formula, space group, system, functional, result, experiment
MoTl₂B₂, "Imm2, No. 44", -, PBEsol, calculated density 10.65 g/cm^3; average nearest-neighbour interatomic distance 2.109 Å; unit-cell parameter a 3.293 Å; b 9.043 Å; cell parameter along the c axis 5.513 Å; mean distance d_avg of the 7 nearest atoms from the Tl site 2.884 Å, -
Sn₃GeO₄, "C2/m, No. 12", pressure: 1.5 GPa, rev-vdW-DF2, hole eff. mass (directional harmonic avg.) 1.443 mₑ, -
Ga₈Te₃Se₃S₂, "P3m1, No. 156", -, MACE-MPA-0+D3(BJ) (machine-learned potential), atomic volume 26 Å^3/atom, -
hexagonal Ta₂N, "P3̄1m, No. 162", -, r2SCAN+rVV10, mean density of states in a window of roughly ±0.2 eV centred on EF 0.306 states/eV per atom, -
MgAgAs-type TiPtGe, -, -, PBE, atomic volume 18 Å^3/atom, -
HfZr₂S₆, -, "sheet, uniaxial strain εyy = +0.75%, y in-plane and ⊥ shortest lattice vector", SevenNet-0 (machine-learned potential), E(ε) − E(0) 0.410 meV per atom; uniaxial membrane stress (negative in compression) 0.440 N/m, -
Ta₃VSe₈, "P3m1, No. 156", -, PBE+D3(BJ), mean density of states in a window of roughly ±0.4 eV centred on EF 0.609 states/eV per atom; spin polarisation near the Fermi level -8.05 %; largest local spin magnetic moment μ_spin 0.844 Bohr magnetons, -
Mn2HF, P-4m2, -, PBE, calculated density 4.797 g/cm^3; average nearest-neighbour interatomic distance 1.869 Å; unit-cell parameter a 2.902 Å; cell parameter along the c axis 5.339 Å; mean distance d_avg of the 2 nearest atoms from the Mn site 1.749 Å, -
NaLiSb₂Se₄, "Pmm2, No. 25", uniaxial strain ε = +2% along [001], PBEsol, atomic volume 24 Å^3/atom, -
Ti6BiSb, P-6m2, -, PBE, mean density of states in a window of roughly ±0.2 eV centred on EF 1.501 states/eV per atom, -
Mg₃SSeTe, "P3m1, No. 156", -, PET-OMat-S (machine-learned potential), wavenumber of the lowest-lying optical phonon at the Brillouin zone centre (negative if imaginary) 39.26 cm^-1, -
Li₃SbO₄, "I4/mmm, No. 139", +2.4% biaxial strain parallel to (001), PBEsol, lattice strain perpendicular to the (001) planes -1.966 %, -
Cd₄SSeTe₂, "Pm, No. 6", -, Stillinger-Weber (force field), wavenumber of the lowest-lying optical phonon at the Brillouin zone centre (negative if imaginary) 57.94 cm^-1, -
beta-tin Ge, "I4₁/amd, No. 141", -, PBE, atomic volume 19 Å^3/atom, "Ge (Fd-3m): volume = 22.64 Å³/atom (298 K, diffraction)"
wurtzite InAs, -, +0.5% biaxial strain parallel to (0001), r2SCAN, E(ε) − E(0) 0.500 meV per atom; direction-averaged in-plane stress σip (positive for tension) 0.623 GPa, -
R8 Si, R-3, +1% uniaxial strain along [0001], PET-OMAD-S (machine-learned potential), atomic volume 18 Å^3/atom, unstrained Si (Fd-3m): volume = 20.02 Å³/atom (diffraction)